Compound, Symmetry, Theory, Calculated band gap [eV], lab value
Na2NpPuN4, "P2/m, #10", r2SCAN, 0.43, -
C12H10HgSe2, "P2_1/c, #14", HSE06, 2.97, -
NH4Fe(HCO2)Cl2, "C2/c, #15", HSE06, 3.68, -
Li2AlCrO4, P2/m, HSE06, 5.33, -
AuCdSb, "F-43m, #216", HSE06, 0.00, -
KPb2CeBr8, "P2/m, #10", HSE06, 3.92, -
Cs2NbSeBr5, "I4mm, #107", HSE06, 2.19, -
Ta4Pt2C, "Fd-3m, #227", r2SCAN, 0.00, -
CsCuCrF6, "Imma, #74", r2SCAN+U, 0.97, -
La3Mn2Si2N3, "I4/mmm, #139", HSE06, 0.00, -
RbSrI2Br, "P4/mmm, #123", HSE06, 4.45, -
Na3IrH6, Pnma, HSE06, 4.66, -
CaInVCl6, "P312, #149", r2SCAN+U+rVV10, 0.78, -
Ca2MgMn2O8·2H2O, "P-1, #2", HSE06, 3.64, -
PdMo6Te6, "C2, #5", HSE06, 0.00, -
C12H8N2O6S, "Pmn2_1, #31", r2SCAN+rVV10, 3.07, -
CsRbCd2Sb2, "P-3m1, #164", HSE06, 0.75, -
CoMnV4O12, "P1, #1", HSE06, 2.77, -
Sr3H5Cl, "Cmcm, #63", r2SCAN, 2.71, -
InAl2N3, "Cmc2_1, #36", HSE06, 3.51, -
V12CuGe3, "Pmmm, #47", r2SCAN, 0.00, -
MgNb2O6, "C2/m, #12", HSE06, 5.50, "MgNb2O6 (Pbcn): optical gap = 4.2 eV (single crystal, 15 K, optical absorption edge)"
CaZn2MnF8, "I-4, #82", HSE06, 5.31, -
Mn4SiO4(TeO3)Br2, "P2_1/m, #11", HSE06, 3.78, -
AgPbMnBr6, "P312, #149", r2SCAN+U+rVV10, 0.00, -
Ag5NpO5, "C2/m, #12", HSE06, 0.21, -
CaTiTeO6, "P-31c, #163", HSE06, 4.42, -
Li3BaFeN3, "R-3, #148", HSE06, 2.46, -
Cs2VCl4F2, C2/m, HSE06, 3.06, -
Cs3TlCe2Se6, C2/m, HSE06, 1.22, -
VMoCoPt, Pmmm, r2SCAN, 0.00, -
Sr3Ac2N4, "C2/m, #12", r2SCAN, 0.00, -